Computed values

Fe3Co4Ge (P4/mmm, No. 123)
functional: r2SCAN
volume per atom: 11.6 Å³/atom

LuCo3B2 (P6/mmm, No. 191)
functional: r2SCAN
volume per atom: 10.4 Å³/atom
experiment: volume 10.77 Å³/atom (diffraction)

Sc5ZrCu4 (P4/mmm, No. 123)
functional: r2SCAN
volume per atom: 18.3 Å³/atom

gamma-Ca2SiO4 (Pnma, No. 62)
functional: r2SCAN+rVV10
volume per atom: 13.6 Å³/atom
experiment: volume 13.72 Å³/atom (diffraction)

Ti2SnN (P63/mmc, No. 194)
functional: r2SCAN
volume per atom: 14.5 Å³/atom

LiBrO4 (I-4)
functional: r2SCAN+rVV10
volume per atom: 15.7 Å³/atom

Sr6ZrO8 (Fm-3m, No. 225)
functional: r2SCAN
volume per atom: 17.4 Å³/atom

SrReO4 (Pbcn)
functional: r2SCAN
volume per atom: 15.1 Å³/atom

Ca6N3HBr2 (P-3m1)
functional: r2SCAN
volume per atom: 18.9 Å³/atom

NaBeAs (P63/mmc)
functional: r2SCAN+rVV10
volume per atom: 18.4 Å³/atom
experiment: volume 18.85 Å³/atom (diffraction)

Zr5Bi (R32, No. 155)
functional: r2SCAN
volume per atom: 23.5 Å³/atom

InAsO4·H2O (P-1, No. 2)
functional: r2SCAN
volume per atom: 11.0 Å³/atom

stannite Cu2MgSnS4
functional: HSEsol
volume per atom: 20.3 Å³/atom

Ca4Al6O12S (I-43m, No. 217)
functional: r2SCAN
volume per atom: 16.0 Å³/atom

Ti2VPd (Fm-3m, No. 225)
functional: r2SCAN
volume per atom: 15.4 Å³/atom

CdIn4As4Se (R3m, No. 160)
functional: r2SCAN+rVV10
volume per atom: 28.2 Å³/atom